Simulation summary

HSE06 predicts that NaNdP2S6 (P-1, #2) (remark: 4f levels left out) has a calculated smallest direct gap of 3.58 eV. HSE06 predicts that Pa(SeO3)2F (C2/c, #15) has a calculated smallest direct gap of 4.41 eV, a calculated band gap in the presence of spin-orbit coupling of 4.20 eV and a calculated direct band gap with SOC of 4.25 eV. HSE06 predicts that KGaO2 (Pbca, #61) has a calculated smallest direct gap of 4.98 eV and a calculated band gap in the presence of spin-orbit coupling of 4.98 eV. HSE06 predicts that GdMnTeO6 (C2/c, #15) has a calculated smallest direct gap of 2.94 eV and a calculated band gap in the presence of spin-orbit coupling of 2.85 eV. HSE06 predicts that Nb9WO25 (C2, #5) has a calculated smallest direct gap of 0.16 eV. GW (G0W0@r2SCAN) predicts that La3CrN5 (I4/mcm) has a calculated smallest direct gap of 1.19 eV, a VBM quasiparticle weight Z of 0.73, a QP renormalization factor Z_CBM of 0.77, a calculated band gap in the presence of spin-orbit coupling of 1.12 eV and a calculated direct band gap with SOC of 1.14 eV. HSE06 predicts that C6H14ClGdN10O7 (P-1, #2) has a calculated smallest direct gap of 5.46 eV. r2SCAN+U+rVV10 gives RbCaCoBr5 (C2/c, #15) a calculated smallest direct gap of 3.43 eV. HSE06 gives Cs2CaH4 (I4/mmm, #139) a calculated smallest direct gap of 4.10 eV and a calculated band gap in the presence of spin-orbit coupling of 4.07 eV. HSE06 predicts that hydrodresserite (BaAl2(CO3)2(OH)4·3H2O) has a calculated smallest direct gap of 7.39 eV and a calculated band gap in the presence of spin-orbit coupling of 7.39 eV. HSE06 gives RbKSc2S4 (P-6m2, #187) a calculated smallest direct gap of 3.71 eV and a calculated band gap in the presence of spin-orbit coupling of 2.81 eV. HSE06 predicts that NaGaPo2 (I4/mcm, #140) has a calculated smallest direct gap of 0.48 eV and a calculated band gap in the presence of spin-orbit coupling of 0.00 eV. r2SCAN predicts that NaZnIn(SO4)3 (R3c, #161) has a calculated smallest direct gap of 4.61 eV. GW (G0W0@HSE06) gives NbWO5 (C2/c, #15) a calculated smallest direct gap of 1.39 eV, a VBM quasiparticle weight Z of 0.78 and a QP renormalization factor Z_CBM of 0.80. HSE06 predicts that Mn5(SO4)(OH)8 (P-1) has a calculated smallest direct gap of 3.71 eV. HSE06 predicts that NiAlCrO4 (P4_1, #76) has a calculated smallest direct gap of 3.98 eV. HSE06 predicts that cubic perovskite BaGeO3 has a calculated smallest direct gap of 1.04 eV, a calculated band gap in the presence of spin-orbit coupling of 0.87 eV and a calculated direct band gap with SOC of 0.95 eV. HSE06 predicts that rock-salt BaPo has a calculated smallest direct gap of 2.54 eV, a calculated band gap in the presence of spin-orbit coupling of 1.26 eV and a calculated direct band gap with SOC of 1.80 eV. r2SCAN gives LiBiCdF6 (P-31c) a calculated smallest direct gap of 4.98 eV and a calculated band gap in the presence of spin-orbit coupling of 4.08 eV. HSE06 gives RbTb2CuS4 (Cmcm, #63) (remark: 4f levels left out) a calculated smallest direct gap of 2.08 eV. HSE06 predicts that layered LiFeO2 (R-3m, #166) has a calculated smallest direct gap of 3.00 eV. HSE06 gives Sm5Tb3N8 (R-3m, #166) (remark: 4f levels left out) a calculated smallest direct gap of 0.69 eV. When Ga2Te5 (I4/m) is measured, the smallest direct gap is 1.36 eV (film, optical absorption corrected for scattering). r2SCAN+rVV10 gives Ga2Te5 (Cmc2_1, #36) a calculated smallest direct gap of 1.02 eV. HSE06 predicts that K2CdBrCl3 (Immm, #71) has a calculated smallest direct gap of 4.80 eV and a calculated band gap in the presence of spin-orbit coupling of 4.18 eV.